DFT results

Within r2SCAN, LaYSeS (space group R3m) is found to have a density of states within about 0.2 eV of the Fermi energy of 0.417 states/eV per atom, a Fermi velocity averaged over the Fermi surface of 4.782 10⁵ m/s, a Drude plasma energy ħω_p averaged over directions of 3.562 eV, a ħω_p,ab of 4.028 eV, a c-axis Drude plasma frequency of 2.373 eV and a ρ × λ (directional average) of 23.22 10⁻¹⁶ Ω m².
Within LDA, CsScSSe (space group R3m) is found to have a calculated energy gap of 1.14 eV.
NaAgF2 (space group P21/m) was studied in PBEsol, where its bulk modulus B0 equals 63 GPa.
Within PET-OMat-S (machine-learned potential), ScTiSi (space group P4/nmm) is found to have an average volume per atom of 18.2 Å³ per atom.
Ga3AlPAs3 (space group P3m1) was studied in r2SCAN+SOC, where its E_f equals -0.50 eV per atom.
Within MACE-MPA-0+D3(BJ) (machine-learned potential), Y2ScAg3O6 (space group C2/m) is found to have an average volume per atom of 15.7 Å³ per atom.
TiNb3S8 (space group C2/m) was studied in LDA, where its average volume per atom equals 17.6 Å³ per atom.
Within HISS, AgHf2Ti (space group P4/mmm) (remark: without LO-TO splitting) is found to have a highest optical phonon frequency at Γ of 244 cm⁻¹.
Mo2TiTe6 (space group C2/m) was studied in r2SCAN+rVV10, where its frequency of the lowest Γ-point optical mode (negative values denote imaginary frequencies) equals -50.57 cm⁻¹.
SrCaAuSb (space group F-43m) was studied in N12-SX (remark: without LO-TO splitting), where its highest optical phonon frequency at Γ equals 158 cm⁻¹.
Nb (space group Im-3m) (+0.75% uniaxial strain along [001]) was studied in GFN1-xTB (tight binding), where its average volume per atom equals 19.1 Å³ per atom. Experiment gives unstrained Nb (Im-3m) a volume of 18.56 Å³/atom (diffraction).
Within PBEsol, Cs2ZnO2 (space group I4/mmm) is found to have a zero-frequency electronic refractive index (directional average) of 1.793 and a signed birefringence (nε − nω) of 0.130.
Within HSE06, Zr4Mo4Al3Ga (space group Amm2) (+1.2% biaxial strain in the (001) plane) is found to have an average volume per atom of 18.2 Å³ per atom.
Within DD-RSH-CAM, RbLiMgSe2 (space group I-4m2) is found to have a calculated energy gap of 4.41 eV.
ZrNbWPd (space group Immm) (+1% uniaxial strain along [010]) was studied in HSEsol, where its density of states within about 0.2 eV of the Fermi energy equals 0.593 states/eV per atom, its E_strained − E_unstrained equals 1.013 meV per atom and its tension-positive uniaxial stress equals 1.713 GPa.
Within PBEsol, MgCu2SiSe4 (space group I-42m) is found to have an E_f of -0.52 eV per atom.